ordered AlP0.5Sb0.5 in P-4m2 was studied in SCAN, where its V/N equals 24 Å3/atom. SnGe2Si5 in P3m1 (at 6 GPa) was studied in PET-OMat-S (machine-learned potential), where its V/N equals 21 Å3/atom. Within Stillinger-Weber (force field), Hg4TeSSe2 in Pm is found to have a V/N of 29 Å3/atom. Within r2SCAN+D4, In2O3 in P-3m1 is found to have a V/N of 12 Å3/atom. As measured, In2O3 (R-3c) has a volume of 12.61 Å³/atom (diffraction). NbAs in I41md was studied in PET-OMAD-S (machine-learned potential), where its V/N equals 17 Å3/atom. Measurements on NbAs (I41md) find a volume of 17.39 Å³/atom (diffraction). Within DFT-r2SCAN, TiNb3CN3 in P4/mmm (biaxially strained by -1% in the (001) plane) is found to have a V/N of 10 Å3/atom. Within PBE+U, MnCoF4 in P-4m2 is found to have a V/N of 12 Å3/atom. Within PET-MAD-S 1.6 (machine-learned potential), NaTlTe2 in I-4m2 is found to have a V/N of 32 Å3/atom. LiInO2 in I41/amd was studied in PBE+D3, where its V/N equals 11 Å3/atom. Within Stillinger-Weber (force field), Cd3SeTe2 in C222 is found to have a V/N of 30 Å3/atom. rock-salt LiCl in Fm-3m was studied in DFT-r2SCAN, where its V/N equals 17 Å3/atom. When LiCl (Fm-3m) is measured, the volume is 17.00 Å³/atom (diffraction). CoNiSi2 in P4/mmm was studied in PET-OMat-S (machine-learned potential), where its V/N equals 11 Å3/atom. Within DFT-PBE, Tb3Fe2Cd in Fd-3m is found to have a V/N of 23 Å3/atom. Within SevenNet-l3i5 (machine-learned potential), Ta2Co in I4/mcm is found to have a V/N of 16 Å3/atom. Measurements on Ta2Co (I4/mcm) find a volume of 15.49 Å³/atom (diffraction). Within PET-MAD-S 1.6 (machine-learned potential), YScSi2O7 in C2 (+2% uniaxial strain along [100]) is found to have a V/N of 12 Å3/atom. Within SevenNet-0 (machine-learned potential), PbCaZrHfO6 in F-43m is found to have a V/N of 14 Å3/atom. Within PET-OMat-S+D3(BJ) (machine-learned potential), wurtzite ZnSe in P63mc (+1.5% biaxial strain in the (0001) plane) is found to have a V/N of 23 Å3/atom. Measurements on unstrained ZnSe (P63mc) find a volume of 22.39 Å³/atom (diffraction). Within PET-OMat-S (machine-learned potential), Zr3Mo4CrN8 in P3m1 (+0.8% uniaxial deformation along [0001]) is found to have a V/N of 11 Å3/atom. Within RPBE, B2 RhAl in Pm-3m is found to have a V/N of 14 Å3/atom. Within WC, zinc-blende GaSb in F-43m (at 2 GPa) is found to have a V/N of 28 Å3/atom. InSn in P63/mmc was studied in WC, where its V/N equals 29 Å3/atom. Gd3RhGeSi in Pnma was studied in PBE+U, where its V/N equals 24 Å3/atom. Within PET-OMat-S (machine-learned potential), Co3Ni3Cd2C2 in P4mm (biaxially strained by +1% in the (110) plane) is found to have a V/N of 11 Å3/atom. Within DFT-PBEsol, TiVO4 in Pc (-0.75% uniaxial deformation along [010]) is found to have a V/N of 10 Å3/atom. Within rigid-ion Morse (force field), SrTiO3 in P4mm (+1.6% biaxial strain in the (001) plane) is found to have a V/N of 12 Å3/atom. As measured, unstrained SrTiO3 (Pm-3m) has a volume of 11.91 Å³/atom (diffraction). Within SevenNet-l3i5 (machine-learned potential), Zn3InGaO6 in R3m (at 10 GPa) is found to have a V/N of 12 Å3/atom. TaCo2 in Fd-3m (biaxially strained by -1% in the (111) plane) was studied in PET-OMat-S (machine-learned potential), where its V/N equals 12 Å3/atom. When unstrained TaCo2 (Fd-3m) is measured, the volume is 12.59 Å³/atom (diffraction). fcc Pt was studied in DFT-r2SCAN, where its V/N equals 15 Å3/atom. When it is measured, the volume is 15.09 Å³/atom (diffraction). Within DFT-PBE, Au3PdSn4 in P2/m (-2% uniaxial deformation along [100]) is found to have a V/N of 23 Å3/atom. Within SevenNet-0+D3(BJ) (machine-learned potential), In2AlN3 in P3m1 (biaxially strained by -2% in the (10-10) plane) is found to have a V/N of 14 Å3/atom. Within SevenNet-l3i5 (machine-learned potential), In4PAsSb2 in R3m is found to have a V/N of 32 Å3/atom. Sb2MnFeO6 in R3 (+3% uniaxial deformation along [0001]) was studied in SevenNet-l3i5 (machine-learned potential), where its V/N equals 14 Å3/atom.